Computed values

According to r2SCAN+DMFT at 600 K with no U on the anions and a fixed double counting, La$_6$Fe$_9$Al$_4$As in No. 140 has a DMFT luminous transmittance of a 10 nm thick metallic film of 25 %, an energy gap of the paramagnetic phase in the DMFT optical-response calculation of 0.0 eV, a DMFT optical spectral weight below 0.5 eV relative to band theory of 96 %, an α$_{DMFT}$(λ = 5000 nm) of 24.8 per μm, a 5000 nm optical reflectivity within DMFT of 82 % and a DMFT solar absorptance of a flat surface of 38.6 %. According to r2SCAN+DMFT at 600 K with a fixed double counting, NdThCo4 in Pmmm (remark: 4f levels left out) has a DMFT luminous transmittance of a 10 nm thick metallic film of 16 %, an energy gap of the paramagnetic phase in the DMFT optical-response calculation of 0.0 eV, a DMFT optical spectral weight below 0.5 eV relative to band theory of 95 %, an α$_{DMFT}$(λ = 5000 nm) of 17.2 per μm, a 5000 nm optical reflectivity within DMFT of 75 % and a DMFT solar absorptance of a flat surface of 36.9 %. At the r2SCAN+DMFT at 600 K with a fixed double counting level, ZrFeCo in No. 74 shows a DMFT luminous transmittance of a 10 nm thick metallic film of 14 %, an energy gap of the paramagnetic phase in the DMFT optical-response calculation of 0.0 eV, a DMFT optical spectral weight below 0.5 eV relative to band theory of 98 %, an α$_{DMFT}$(λ = 5000 nm) of 27.3 per μm, a 5000 nm optical reflectivity within DMFT of 83 % and a DMFT solar absorptance of a flat surface of 32.7 %. According to r2SCAN+DMFT at 600 K with a fixed double counting, SmCo₉Si₄ in I4/mcm (remark: 4f levels left out) has a DMFT luminous transmittance of a 10 nm thick metallic film of 26 %, an energy gap of the paramagnetic phase in the DMFT optical-response calculation of 0.0 eV, a DMFT optical spectral weight below 0.5 eV relative to band theory of 89 %, an α$_{DMFT}$(λ = 5000 nm) of 29.3 per μm, a 5000 nm optical reflectivity within DMFT of 85 % and a DMFT solar absorptance of a flat surface of 41.1 %. When SmCo9Si4 (I4/mcm) is measured, the band gap is 0 eV (metallic, no gap). According to r2SCAN+DMFT at 600 K with a fixed double counting, ordered Mn$_5$Ge$_{1.5}$Si$_{1.5}$ in No. 189 has a DMFT luminous transmittance of a 10 nm thick metallic film of 31 %, an energy gap of the paramagnetic phase in the DMFT optical-response calculation of 0.0 eV, a DMFT optical spectral weight below 0.5 eV relative to band theory of 98 %, an α$_{DMFT}$(λ = 5000 nm) of 24.1 per μm, a 5000 nm optical reflectivity within DMFT of 81 % and a DMFT solar absorptance of a flat surface of 48.5 %. According to r2SCAN+DMFT at 600 K with a fixed double counting, Y6MnBi2 in P-62m has a DMFT luminous transmittance of a 10 nm thick metallic film of 39 %, an energy gap of the paramagnetic phase in the DMFT optical-response calculation of 0.0 eV, a DMFT optical spectral weight below 0.5 eV relative to band theory of 106 %, an α$_{DMFT}$(λ = 5000 nm) of 16.2 per μm, a 5000 nm optical reflectivity within DMFT of 73 % and a DMFT solar absorptance of a flat surface of 52.1 %. At the r2SCAN+DMFT at 600 K with a fixed double counting level, TiFe7 in Im-3m shows a DMFT luminous transmittance of a 10 nm thick metallic film of 16 %, an energy gap of the paramagnetic phase in the DMFT optical-response calculation of 0.0 eV, a DMFT optical spectral weight below 0.5 eV relative to band theory of 66 %, an α$_{DMFT}$(λ = 5000 nm) of 34.5 per μm, a 5000 nm optical reflectivity within DMFT of 87 % and a DMFT solar absorptance of a flat surface of 30.9 %. At the r2SCAN+DMFT at 600 K with a fixed double counting level, TbFe₂Al in P3̄m1 (remark: 4f levels left out) shows a DMFT luminous transmittance of a 10 nm thick metallic film of 23 %, an energy gap of the paramagnetic phase in the DMFT optical-response calculation of 0.0 eV, a DMFT optical spectral weight below 0.5 eV relative to band theory of 94 %, an α$_{DMFT}$(λ = 5000 nm) of 24.9 per μm, a 5000 nm optical reflectivity within DMFT of 82 % and a DMFT solar absorptance of a flat surface of 38.4 %. At the r2SCAN+DMFT at 600 K with a fixed double counting level, FeCo2 in P4/mmm shows a DMFT luminous transmittance of a 10 nm thick metallic film of 20 %, an energy gap of the paramagnetic phase in the DMFT optical-response calculation of 0.0 eV, a DMFT optical spectral weight below 0.5 eV relative to band theory of 60 %, an α$_{DMFT}$(λ = 5000 nm) of 39.1 per μm, a 5000 nm optical reflectivity within DMFT of 88 % and a DMFT solar absorptance of a flat surface of 28.1 %. According to r2SCAN+DMFT at 600 K with a fixed double counting, SrLa$_2$Mn$_6$Ge$_6$ in No. 139 has a DMFT luminous transmittance of a 10 nm thick metallic film of 28 %, an energy gap of the paramagnetic phase in the DMFT optical-response calculation of 0.0 eV, a DMFT optical spectral weight below 0.5 eV relative to band theory of 71 %, an α$_{DMFT}$(λ = 5000 nm) of 17.0 per μm, a 5000 nm optical reflectivity within DMFT of 75 % and a DMFT solar absorptance of a flat surface of 50.3 %. According to r2SCAN+DMFT at 600 K with a fixed double counting, Nd$_2$Co$_5$B$_4$ in No. 69 (remark: 4f levels left out) has a DMFT luminous transmittance of a 10 nm thick metallic film of 27 %, an energy gap of the paramagnetic phase in the DMFT optical-response calculation of 0.0 eV, a DMFT optical spectral weight below 0.5 eV relative to band theory of 101 %, an α$_{DMFT}$(λ = 5000 nm) of 21.0 per μm, a 5000 nm optical reflectivity within DMFT of 78 % and a DMFT solar absorptance of a flat surface of 43.9 %. According to r2SCAN+DMFT at 600 K with a fixed double counting, Fe$_2$Ir in No. 63 has a DMFT luminous transmittance of a 10 nm thick metallic film of 16 %, an energy gap of the paramagnetic phase in the DMFT optical-response calculation of 0.0 eV, a DMFT optical spectral weight below 0.5 eV relative to band theory of 57 %, an α$_{DMFT}$(λ = 5000 nm) of 37.9 per μm, a 5000 nm optical reflectivity within DMFT of 88 % and a DMFT solar absorptance of a flat surface of 28.8 %. According to r2SCAN+DMFT at 600 K with a fixed double counting, TmCo₄B in P6/mmm (remark: 4f levels left out) has a DMFT luminous transmittance of a 10 nm thick metallic film of 23 %, an energy gap of the paramagnetic phase in the DMFT optical-response calculation of 0.0 eV, a DMFT optical spectral weight below 0.5 eV relative to band theory of 89 %, an α$_{DMFT}$(λ = 5000 nm) of 31.7 per μm, a 5000 nm optical reflectivity within DMFT of 86 % and a DMFT solar absorptance of a flat surface of 37.2 %. According to r2SCAN+DMFT at 600 K with no U on the anions and a fixed double counting, Mn$_2$As in No. 129 has a DMFT luminous transmittance of a 10 nm thick metallic film of 30 %, an energy gap of the paramagnetic phase in the DMFT optical-response calculation of 0.0 eV, a DMFT optical spectral weight below 0.5 eV relative to band theory of 56 %, an α$_{DMFT}$(λ = 5000 nm) of 18.6 per μm, a 5000 nm optical reflectivity within DMFT of 76 % and a DMFT solar absorptance of a flat surface of 48.1 %. According to r2SCAN+DMFT at 600 K with a fixed double counting, HfMn$_3$ in No. 156 has a DMFT luminous transmittance of a 10 nm thick metallic film of 18 %, an energy gap of the paramagnetic phase in the DMFT optical-response calculation of 0.0 eV, a DMFT optical spectral weight below 0.5 eV relative to band theory of 85 %, an α$_{DMFT}$(λ = 5000 nm) of 26.8 per μm, a 5000 nm optical reflectivity within DMFT of 83 % and a DMFT solar absorptance of a flat surface of 35.3 %. At the r2SCAN+DMFT at 600 K with a fixed double counting level, Fe$_7$Co$_4$Ga in No. 2 shows a DMFT luminous transmittance of a 10 nm thick metallic film of 20 %, an energy gap of the paramagnetic phase in the DMFT optical-response calculation of 0.0 eV, a DMFT optical spectral weight below 0.5 eV relative to band theory of 66 %, an α$_{DMFT}$(λ = 5000 nm) of 33.5 per μm, a 5000 nm optical reflectivity within DMFT of 86 % and a DMFT solar absorptance of a flat surface of 31.9 %.